We ran DFT-PBE on a sheet of Sn2SSe3 and found that its avg. NN distance r_NN is 2.686 Å, its vertical height h between the lowest and highest atoms is 3.325 Å, its unit-cell parameter a is 3.829 Å, its b-axis length is 13.24 Å and its mean bond length between the Sn site and its 6 nearest neighbours is 2.708 Å.

When Al3GaAs4 (space group Amm2) (ε = +3% along [100], all other strain components zero) is calculated with CHGNet 0.3.0 (machine-learned potential), the elastic strain energy is 4.594 meV/atom and the longitudinal stress in uniaxial tension (+) or compression (−) is 2.046 GPa.

When Y4PTe3 (space group Pm-3m) is calculated with DFT-PBE (remark: doubtful), the D(E) averaged from about 0.2 eV below to about 0.2 eV above E_F is 0.553 states/eV per atom.

When NiPtMo2 (space group P2/m) is calculated with optB88-vdW, the calculated band gap is 0.00 eV.

We ran DFT-PBEsol on WTaAg2 (space group Imm2) (at 12 GPa) (remark: doubtful: the cells may differ in a second way, such as a distortion that only some of them made, so their differences needn't come from the stated change) and found that its maximum first-shell Ag–neighbour separation r_max is 3.475 Å and its ΔV/V is -6.351 %.

When BaSrRu2O6 (space group Imm2) (+2% biaxial strain in the (001) plane, other dimensions held) is calculated with DFT-r2SCAN, the D(E) averaged from about 0.2 eV below to about 0.2 eV above E_F is 0.228 states/eV per atom, the spin polarisation near the Fermi level is -92.27 % and the largest atomic spin magnetic moment is 1.105 μB.

We ran DFT-PBEsol on WTi3Si4 (space group Pm) and found that its D(E) averaged from about 0.2 eV below to about 0.2 eV above E_F is 0.556 states/eV per atom.

We ran DFT-PBEsol on Ni2PdCoSi8 (space group Cm) and found that its formation energy per atom is -0.44 eV atom⁻¹.

We ran DFT (LDA) on MnO2 (space group Pnnm) (remark: not the ground state) and found that its largest atomic spin magnetic moment is 2.900 μB. In experiments on MnO2 (P42/mnm), the ordered moment is 2.34 μB (for Mn).

When Cu2InGaO4 (space group C2/m) (at 7.5 GPa) is calculated with PBE0, the calculated band gap is 2.85 eV.

We ran DFT-PBE on Ga2BiLaO6 (space group R32) and found that its calculated E_g^dir is 2.457 eV.

When TiGeSi2O8 (space group P3m1) is calculated with DFT-PBEsol, the atomic volume is 19.6 A^3/atom.

When Zn2SSe (space group P3m1) is calculated with PET-MAD-S 1.6 (machine-learned potential), the atomic volume is 21.1 A^3/atom.

When PbAgLi2 (space group F-43m) is calculated with DFT-PBE, the ρ_calc is 7.140 g/cc, the avg. NN distance r_NN is 2.918 Å, the unit-cell parameter a is 6.739 Å and the mean bond length between the Pb site and its 8 nearest neighbours is 2.918 Å. Experiment gives it a = 6.678 Å (diffraction).

We ran DFT (LDA) on Sn2Rb2H5Br (space group P4/mmm) (remark: doubtful) and found that its D(E) averaged from about 0.2 eV below to about 0.2 eV above E_F is 0.084 states/eV per atom.

We ran DFT-PBEsol on CuPt-ordered AlInP2 (space group R3m) and found that its calculated E_g^dir is 1.544 eV. As measured, In0.5Al0.5P (zincblende random alloy, F-43m) has a smallest direct gap of 2.6 eV (film, low-temperature optical absorption).

When Ni2CoMn (space group Pmmm) (under uniaxial strain of -2% in the [100] direction) is calculated with DFT-PBEsol, the maximum first-shell Co–neighbour separation r_max is 2.466 Å and the average strain perpendicular to the loading direction is 0.468 %.

We ran DFT-r2SCAN on Ga3AlN4 (space group Amm2) (+1% uniaxial strain along [010]) and found that its m_e* is 0.21 m_e.

When Zn3Se2Te (space group P-3m1) is calculated with DFT-PBEsol, the compression modulus is 76 GPa.

When MoWO6 (space group P4cc) (-1% (001) biaxial strain) is calculated with DFT (LDA) (remark: doubtful: the result may have an error that comes from the set-up or the analysis), the m_e* is 0.24 m_e.

We ran r2SCAN+D4 on Se (space group C2/m) (remark: doubtful: the k-mesh, or the interpolation on it, may be too coarse) and found that its D(E) averaged from about 0.2 eV below to about 0.2 eV above E_F is 0.112 states/eV per atom.

When Al4Ni15Ti (space group P4/mmm) is calculated with DFT-PBEsol, the atomic volume is 10.9 A^3/atom.

We ran DFT-PBE on ScAl5N6 (space group R32) and found that its formation energy per atom is -1.34 eV atom⁻¹.

When rock-salt InSb (space group Fm-3m) is calculated with DFT-PBEsol, the compression modulus is 57 GPa. Experimentally, InSb (zincblende, F-43m) has a bulk modulus of 47 GPa.